Computed values

crystal & symmetry & case & method & remark & result & lab value \\
\hline
AlIn$_2$P$_3$ & C222$_1$ & - & GGA-PBEsol & - & computed widest gap near the Fermi level 1.351 eV; computed gap between filled and empty levels 1.351 eV & - \\
Cd$_8$GaP$_{15}$ & P1 & - & HSE & - & computed widest gap near the Fermi level 0.907 eV; computed gap between filled and empty levels 0.907 eV & - \\
CuIn$_{2}$AsSe$_{2}$ & I$\bar{4}$m2 & - & HSE & - & computed widest gap near the Fermi level 0.526 eV; computed gap between filled and empty levels 0.526 eV & - \\
Hf2Pt2S3Se5 & - & neutral S-on-Pt antisite in a sheet, 36-atom cell & GGA-PBEsol & - & computed widest gap near the Fermi level 0.629 eV; computed gap between filled and empty levels 0.629 eV & - \\
Ba2ZrTiO6 & P4mm & - & EV93 & - & computed widest gap near the Fermi level 2.614 eV; computed gap between filled and empty levels 2.614 eV & Ba2ZrTiO6 (alloy, Pm-3m): band gap = 3.3 eV (diffuse reflectance) \\
GeO$_4$Si & P$\bar{4}$2$_1$m & - & B3LYP & - & computed widest gap near the Fermi level 5.442 eV; computed gap between filled and empty levels 5.442 eV & - \\
Al$_2$Ga$_3$In$_3$N$_8$ & Pm & neutral In on the Ga site (In$_\text{Ga}$) (site 3 of 3), 32-atom cell & Hartree-Fock & - & computed widest gap near the Fermi level 9.460 eV; computed gap between filled and empty levels 9.460 eV & - \\
As$_2$In$_6$NP$_3$ & Cm & substitutional Ga on the In site (Ga$_\text{In}$) (site 4 of 6), 8.33% Ga & r²SCAN0 & - & computed widest gap near the Fermi level 0.632 eV; computed gap between filled and empty levels 0.632 eV & - \\
MgTe$_2$Zn & Pnma & neutral Te vacancy (V$_\text{Te}$) (next to 1 Mg and 3 Zn), 32-atom cell & sX-LDA & - & computed widest gap near the Fermi level 1.800 eV; computed gap between filled and empty levels 1.800 eV & - \\
Mg2CdHgTe4 & I-4 & - & sX-LDA & - & computed widest gap near the Fermi level 1.525 eV; computed gap between filled and empty levels 1.525 eV & - \\
HfPt$_4$S$_4$Se$_6$ & C2/m & neutral S vacancy (V$_\text{S}$) (next to 2 Hf and 1 Pt), 30-atom cell & vdW-DF-C09 & - & computed widest gap near the Fermi level 0.252 eV; computed gap between filled and empty levels 0.252 eV & - \\
Ge$_2$O$_6$TiZr & R3m & - & HSE & - & computed widest gap near the Fermi level 3.505 eV; computed gap between filled and empty levels 3.505 eV & - \\
HKO & P2$_1$/c & neutral O vacancy (V$_\text{O}$), 24-atom cell & DSH & - & computed widest gap near the Fermi level 7.474 eV; computed gap between filled and empty levels 7.474 eV & - \\
anatase (O$_2$Ti) & - & substitutional La on the Ti site (La$_\text{Ti}$), 1 in 10 & DD-RSH-CAM & - & computed widest gap near the Fermi level 2.570 eV; computed gap between filled and empty levels 1.013 eV; net spin moment of the cell 1 μB; largest spin moment on one atom 0.301 μB & undoped O2Ti (anatase, I41/amd): band gap = 3.2 eV \\
LiNbO2 & P63/mmc & Ge substituting for Li, 1 in 8 & HSE & - & computed widest gap near the Fermi level 2.233 eV; computed gap between filled and empty levels 0.000 eV & - \\
cubic CaO$_3$Si perovskite & Pm$\bar{3}$m & substitutional Pd on the Si site (Pd$_\text{Si}$), 25% Pd & B1WC & - & computed widest gap near the Fermi level 3.580 eV; computed gap between filled and empty levels 2.602 eV & - \\
AgSeTeY & Cmm2 & neutral Ag vacancy (V$_\text{Ag}$), 32-atom cell & HSE & - & computed widest gap near the Fermi level 1.313 eV; computed gap between filled and empty levels 0.000 eV & - \\
AsNbO$_4$ & P$\bar{1}$ & neutral interstitial Nb (Nb$_\text{i}$), 36-atom cell & r²SCAN+D3(BJ) & - & computed widest gap near the Fermi level 0.997 eV; computed gap between filled and empty levels 0.807 eV & - \\
Al7NAs6 & R3 & Si substituting for Al (site 1 of 3), 1 in 21 & HSE & - & computed widest gap near the Fermi level 1.921 eV; computed gap between filled and empty levels 0.000 eV & - \\
LiNbO3-type ZnGeO3 & R3c & Te substituting for Zn, 1 in 8 & GGA-PBEsol & - & computed widest gap near the Fermi level 0.936 eV; computed gap between filled and empty levels 0.936 eV & - \\
N$_2$ScY & C2/m & - & GW (G₀W₀@HSE06) & - & computed widest gap near the Fermi level 0.962 eV; computed gap between filled and empty levels 0.962 eV & - \\
orthorhombic SiS2 & Ibam & Cu substituting for Si, 1 in 12 & HSE06+D3(BJ) & - & computed widest gap near the Fermi level 2.622 eV; computed gap between filled and empty levels 0.808 eV; net spin moment of the cell 1 μB; largest spin moment on one atom 0.139 μB & - \\
GdWO4Cl & C2/m & Br substituting for Cl, 1 in 4 & HSE & - & computed widest gap near the Fermi level 4.117 eV; computed gap between filled and empty levels 4.117 eV; net spin moment of the cell 28 μB; largest spin moment on one atom 6.942 μB & - \\
SrTa4O11 & P6322 & Ca substituting for Ta (site 2 of 2), 1 in 8 & GGA-PBEsol & - & computed widest gap near the Fermi level 2.725 eV; computed gap between filled and empty levels 0.000 eV & - \\
As$_2$GaIn$_3$P$_2$ & Fmm2 & neutral As on the P site (As$_\text{P}$), 32-atom cell & HSE & - & computed widest gap near the Fermi level 0.989 eV; computed gap between filled and empty levels 0.989 eV & - \\
BiNiY & I$\bar{4}$m2 & under +2% of biaxial strain in the (001) plane & LAK & - & computed widest gap near the Fermi level 0.315 eV; computed gap between filled and empty levels 0.315 eV & - \\
BaMnSe$_3$Zn & Cmcm & substitutional S on the Se site (S$_\text{Se}$) (6-fold site), 1 in 18 & HSE & not the ground state & computed widest gap near the Fermi level 2.062 eV; computed gap between filled and empty levels 2.062 eV; net spin moment of the cell 30 μB; largest spin moment on one atom 4.661 μB & - \\
CsHS & I4/m & substitutional Cl on the S site (Cl$_\text{S}$), 1 in 8 & LMBJ & - & computed widest gap near the Fermi level 2.865 eV; computed gap between filled and empty levels 0.000 eV & - \\
Cd$_6$S$_2$Se$_3$Te & P31m & - & HSE & - & computed widest gap near the Fermi level 1.817 eV; computed gap between filled and empty levels 1.817 eV & - \\
O$_5$STa$_2$Zn & Pm & far pair & DD-r²SCANH & - & computed widest gap near the Fermi level 3.733 eV; computed gap between filled and empty levels 3.733 eV & - \\
LN-type O$_3$TiZn & - & substitutional Ni on the Ti site (Ni$_\text{Ti}$), 1 in 8 & HSE & - & computed widest gap near the Fermi level 2.539 eV; computed gap between filled and empty levels 2.539 eV & undoped O3TiZn (R-3): band gap = 3.06 eV \\
CdRb$_4$Sn$_2$Zn & C2/m & substitutional Cu on the Zn site (Cu$_\text{Zn}$), 1 in 4 & GGA-PBEsol & doubtful: the moment doesn't fit the electron count, so bands are partly filled on this k-mesh & computed widest gap near the Fermi level 0.229 eV; computed gap between filled and empty levels 0.000 eV & - \\